formula	space group	system	method	V/N [Å^3/atom]	measured
Mo3RuCN	Imm2	-0.5% uniaxial strain parallel to [100]	r2SCAN	12	-
calcium indium sulfide (CaIn2S4)	I422	-	PBEsol	24	CaIn2S4 (Fd-3m): volume 22.33 Å³/atom (diffraction)
ordered In0.25Al0.5Ga0.25As0.5P0.5	Cm	-	PET-MAD-S 1.6 (machine-learned potential)	23	-
UFeGa5	P4/mmm	-	PBEsol	17	-
neodymium cuprate (Nd2CuO4)	I4/mmm	-	SevenNet-0 (machine-learned potential)	14	volume 13.57 Å³/atom (293 K, diffraction)
CaLa2CoBi	Imma	-	r2SCAN	29	-
ScTa2In3	Cmmm	-	PBEsol	20	-
Ru2CuAl6	C2/m	-	PET-OMAD-S (machine-learned potential)	14	-